HSE run on Lu2TiO5 (Cmcm, No. 63) finished: theoretical Eg = 4.80 eV
optPBE-vdW run on MgCdZn2S4 (Cm) finished: theoretical Eg = 1.83 eV
HSE run on VPd5Zn (P4/mmm, No. 123) finished: theoretical Eg = 0.00 eV
BLYP run on FeAuF6 (R-3, No. 148), +1.6% biaxial strain in the (10-10) plane finished: theoretical Eg = 0.31 eV
optB86b-vdW run on NbWMoO9 (P3m1, No. 156) finished: theoretical Eg = 0.00 eV
TASK run on AuGaTe2 (P1, No. 1), +0.5% biaxial strain in the (001) plane finished: theoretical Eg = 0.86 eV
PBEsol+DMFT run on Ta5NbAs2P4 (P1) finished: theoretical Eg = 0.00 eV
AM05 run on ordered In2As0.5P0.5Bi (I-4, No. 82), +1.5% biaxial strain in the (001) plane, other dimensions held finished: theoretical Eg = 0.00 eV
SG4 run on WCoNiSi3 (Pmm2, No. 25) finished: theoretical Eg = 0.00 eV
HSE run on Sr3In4 (Immm) finished: theoretical Eg = 0.00 eV
HSE run on La4O4TeS (Cmmm, No. 65) finished: theoretical Eg = 3.27 eV
HSE run on t-zirconia finished: theoretical Eg = 5.74 eV; vs measured: band gap = 5.8 eV (tetragonal)
GGA-PBEsol run on GaAl2As3 (P3m1), +2% biaxial strain in the (10-10) plane, other dimensions held finished: theoretical Eg = 0.75 eV
HSE run on HfIr (P4/mmm, No. 123), on the lattice of NbIr finished: theoretical Eg = 0.00 eV
HISS run on LuSbO4 (I4_1/a, No. 88), on the lattice of LaSbO4 finished: theoretical Eg = 4.78 eV
PBEsol+DMFT run on Nb2PdSi2 (Immm, No. 71), -1.5% uniaxial strain along [100] finished: theoretical Eg = 0.00 eV
HSE run on Mg6PdIn2 (P-62m) finished: theoretical Eg = 0.00 eV
revM11 run on magnesium pyrovanadate (C2/m, No. 12), -1.5% biaxial strain in the (100) plane, other dimensions held finished: theoretical Eg = 9.72 eV
r²SCAN run on Zr3TaC2N2 (R-3m, No. 166) finished: theoretical Eg = 0.00 eV
HSE run on YZrC2 (P4/mmm, No. 123), on the lattice of YZrN2 finished: theoretical Eg = 0.00 eV
MS-PBEl run on V5Pd (Cmmm, No. 65), at 4.5 GPa finished: theoretical Eg = 0.00 eV
DFT-LDA run on ordered Hf0.75Zr0.25O2 (P-4m2, No. 115) finished: theoretical Eg = 4.21 eV
GGA-PBEsol run on ordered Hf0.5Zr0.5TaSi (I4mm, No. 107) finished: theoretical Eg = 0.00 eV
r²SCAN run on ordered Cd0.6Zn0.4Te (R3m, No. 160), -1.5% uniaxial strain along [11-20] finished: theoretical Eg = 1.15 eV; vs measured: Cd0.6Zn0.4Te (alloy, F-43m): band gap = 1.84 eV (film, 4.5 K, exciton photoluminescence plus binding energy)
HISS+SOC run on RbBa2O6At (R-3, No. 148) finished: theoretical Eg = 4.15 eV
GGA-PBEsol run on CoPtSe4 (P2/m), +3% uniaxial strain along [010] finished: theoretical Eg = 0.00 eV
evGW0@r2SCAN run on B2CSe (I-42d, No. 122) finished: theoretical Eg = 1.67 eV
r²SCAN run on stannite-type CuMn2InSe4, -2.25% biaxial strain in the (001) plane, other dimensions held finished: theoretical Eg = 1.33 eV
HSE run on TiIrCoIn (F-43m, No. 216) finished: theoretical Eg = 0.00 eV
DSH run on Sr6S5Se (C2/m) finished: theoretical Eg = 4.22 eV
HSE run on Pb3Sn3SeS5 (Cm), +1.5% biaxial strain in the (100) plane finished: theoretical Eg = 0.97 eV
HSE run on Cs2NaRhF6 (Fm-3m, No. 225) finished: theoretical Eg = 4.20 eV